Compound, Space group, System, Method, Volume [Å^3/atom], measured
LuAuGe, #186, biaxially strained by +3% in the (0001) plane, PBEsol, 20.2, unstrained LuAuGe (P63mc): volume = 19.68 Å³/atom (diffraction)